| compound | symmetry | system | functional | remark | result | expt. |
|---|---|---|---|---|---|---|
| AuZnAl | F-43m | - | rSCAN | - | enthalpy of formation -0.3 eV/atom | - |
| ordered RuGe0.5Si0.5 | P21 | -2.25% uniaxial strain parallel to [010] | PBE | doubtful: the gap is so narrow that the bands may be crossed or inverted | calculated direct band gap 0.219 eV | unstrained RuGe0.5Si0.5 (alloy, P213): band gap = 0.2 eV (electrical transport) |
| cubic perovskite SrTiO3 | - | +0.75% uniaxial strain parallel to [111] | rigid-ion Morse (force field) | - | volume per atom 12 Å3/atom | unstrained SrTiO3 (Pm-3m): volume = 11.91 Å³/atom (diffraction) |
| ordered PbZr0.5Ti0.5O3 | I4/m | +2% (110) biaxial strain | PBEsol | doubtful | me* 0.88 m_0 | - |
| ordered Cd0.5Zn0.5Te0.875Se0.125 | P3m1 | - | RPBE | - | hole effective mass (harmonic mean over directions) 0.249 m_0 | - |
| GePbC2 | P-6m2 | - | LDA | - | volume per atom 17 Å3/atom | - |
| LuY | R-3m | - | SevenNet-l3i5 (machine-learned potential) | - | Hill shear modulus 15.10 GPa; Young's modulus (Voigt–Reuss–Hill average) 40.48 GPa; ΔE relative to P-6m2 16.49 meV atom⁻¹; Voigt-Reuss-Hill Poisson ratio ν_VRH 0.340; longitudinal sound speed in the polycrystalline material 2.960 km s⁻¹; polycrystalline shear wave velocity 1.457 km s⁻¹ | - |
| WVO4 | Pnc2 | - | PBEsol | - | D_calc 7.981 g/cm^3; average nearest-neighbor distance 1.955 Å; lattice constant a 4.844 Å; b 4.591 Å; c-axis length 5.591 Å; average of the 6 shortest interatomic distances from the V site 1.986 Å | - |